First-principles data

## Sc2CF2 (R-3m)
DFT (LDA) results
theoretical band gap Eg: 0.9 eV

## MoNScSn (P-6m2)
SevenNet-0 (machine-learned potential) results
K0: 179 GPa

## ZrRhNiIn (F-43m)
DFT-PBEsol results
average volume per atom: 16 A^3/atom

## Ga4NP2Sb (P-4m2)
DFT-HSE06 results
theoretical band gap Eg: 0.4 eV

## CoRhScSi2 (I-4m2)
DFT-HSE06 results
remark: without LO-TO splitting
highest phonon wavenumber at q = 0 (without LO–TO splitting): 508 cm-1

## AsGaHNa (P3m1)
DFT-PBEsol results
E_f: -0.3 eV/atom

## 1T-tin disulfide, sheared by +1.5% between the [11-20] and [1-100] axes
PBEsol on HSE06 bands + SOC results
electron mobility (directional average, 300 K): 68.39 cm²/(V s)
experimental value: unstrained SnS2 (P-3m1): electron mobility = 51.5 cm²/(V s) (295 K, Hall mobility, highest value in a review's table)

## Mg3STe2 (P-3m1), -1% biaxial strain in the (10-10) plane
DFT-PBEsol results
energy relative to the unstrained structure: 1.657 meV atom⁻¹
direction-averaged in-plane stress σip (positive for tension): -1.180 GPa

## LiCdInSe3 (P1)
DFT-HSE06 results
average volume per atom: 27 A^3/atom

## 2H-tungsten diselenide (P6_3/mmc), sheared by +4.5% between the [11-20] and [0001] axes
rVV10 results
lowest q = 0 optical phonon frequency ν_opt (minus sign if imaginary): 17.29 cm-1
direction-averaged lattice contribution to the thermal conductivity at 300 K: 29.35 W/(m·K)
basal-plane (⊥ c) lattice thermal conductivity at T = 300 K: 43.06 W/(m·K)
mean κ_lat of the monoisotopic crystal at T = 300 K: 31.35 W/(m·K)
experimental value: unstrained WSe2 (P63/mmc): thermal conductivity = 2 W/(m K) (along c, bulk), thermal conductivity = 40 W/(m K) (in the basal plane, 295 K, time-domain thermoreflectance)

## CsRbBi2S4 (C2), +2.4% shear strain between [100] and [010]
PET-OMat-S (machine-learned potential) results
remark: without LO-TO splitting
highest phonon wavenumber at q = 0 (without LO–TO splitting): 298 cm-1

## HfPd2 (P6/mmm)
HISS results
lowest q = 0 optical phonon frequency ν_opt (minus sign if imaginary): -73.03 cm-1

## Hf2TaNbSiGe (C2/c)
DFT (LDA) results
DOS near EF (about ±0.4 eV): 0.502 states/eV per atom

## KLi2S4Sb (I-42m), sheared by +4.5% between the [110] and [001] axes
DFT-r2SCAN results
lowest q = 0 optical phonon frequency ν_opt (minus sign if imaginary): 89.24 cm-1
one-third of the trace of the high-frequency dielectric tensor: 4.124
n_avg (long-wavelength limit, mean over directions): 2.031

## ordered Mg0.25Cd0.5Zn0.25O (R3m)
M06-2X results
theoretical minimum vertical band gap: 4.437 eV

## ordered Sc0.5In0.125Al0.375N (R3m)
DFT-HSE06 results
average volume per atom: 10 A^3/atom